Co1 Cu4 Ni1 (Cm), (010) face, 7.4 Å film; HSE06; net spin moment: 0.47 Bohr magnetons per atom
Ni4 Rh5 (I4/mmm), (101) face, 6.6 Å film; HSE06; net spin moment: 1.13 Bohr magnetons per atom
Al4 Cr3 (I4/mmm), (100) face, 4.5 Å film; MVS (remark: doubtful); net spin moment: 0.96 Bohr magnetons per atom
Ir1 Ni4, thin film exposing the (100) face, about 8 Å thick ({310} on the underlying cubic axes), with Fe for the outermost Ni; HSE06; net spin moment: 1.25 Bohr magnetons per atom
Co1 Li9 Mg2 O3 (P-3m1); r2SCAN; net spin moment: 0.03 Bohr magnetons per atom
H6 Mn1 Na1 Rb2 (P-3m1), (11-20) face, 5.9 Å film; TASK; net spin moment: 0.40 Bohr magnetons per atom
Ta2MnFe7Cd2 (Pm); HSE06; net spin moment: 1.56 Bohr magnetons per atom
Ge2 Mn1 Sc2 (P4/mbm), (100) face, 13.0 Å film; r2SCAN+rVV10 (remark: not the ground state); net spin moment: 0.80 Bohr magnetons per atom
cubic SrFeO3; r2SCAN; net spin moment: 0.78 Bohr magnetons per atom [experiment: saturation moment per atom 0.7 μB (in a saturating field, 4 K, pulsed-field magnetization along [111])]
Cu1 Fe1 Hf2 (P4/mmm), (110) face, 8.8 Å film; HSE12; net spin moment: 0.18 Bohr magnetons per atom
As1 S1 U1 (P4/nmm), (100) face, 3.8 Å film; HISS; net spin moment: 0.73 Bohr magnetons per atom
Ag8 Cr1 (I4/mmm), (001) face, 6.1 Å film; r2SCAN; net spin moment: 0.52 Bohr magnetons per atom
Br2 I4 Mg2 Mn1 (C2/m); rVV10; net spin moment: 0.56 Bohr magnetons per atom
Fe4 Ni5 Pd4 (I4/m), (100) face, 14.0 Å film; AM05; net spin moment: 1.28 Bohr magnetons per atom
Ga4 In1 Ir1 Nd1 (P4/mmm); PBEsol; net spin moment: 0.47 Bohr magnetons per atom
In1 Pd2 U2 (P4/mbm); OFR2; net spin moment: 0.90 Bohr magnetons per atom